compound & space group & system & functional & result & measured \\
\hline
AgCd₂AlTe₄ & #121 & - & PBE0 & calculated direct band gap 2.363 eV & - \\
Zr₂TiS₃Se₃ & #146 & uniaxial strain ε = +0.5% along [112̄0] & r2SCAN0 & calculated direct band gap 2.383 eV & - \\
SrAl2P2 & P63/mmc & - & DFT-r2SCAN & calculated direct band gap 1.714 eV & - \\
chalcopyrite copper gallium telluride & - & uniaxial strain ε = +1% along [110] & GLLB-SC & calculated direct band gap 0.911 eV & unstrained CuGaTe2 (I-42d): band gap = 1.24 eV (at about 300 K) \\
NbF5 & P4/n & - & DD-r2SCANH & calculated direct band gap 10.27 eV & - \\
BiAlCl₆ & #148 & - & DFT-HSE06 & calculated direct band gap 4.467 eV; median of the optical transition energies 7.757 eV & - \\
MgZn5Se2Te4 & P3m1 & +2.25% uniaxial strain along [1-100], other dimensions held & DFT-HSE06 & calculated direct band gap 1.587 eV; strain energy E_s 3.083 meV atom⁻¹; applied uniaxial stress (σ > 0 for tension) 1.696 GPa & - \\
AlIn2Se3 & P1 & +3.6% uniaxial strain along [010] & sX-LDA & calculated direct band gap 1.142 eV & - \\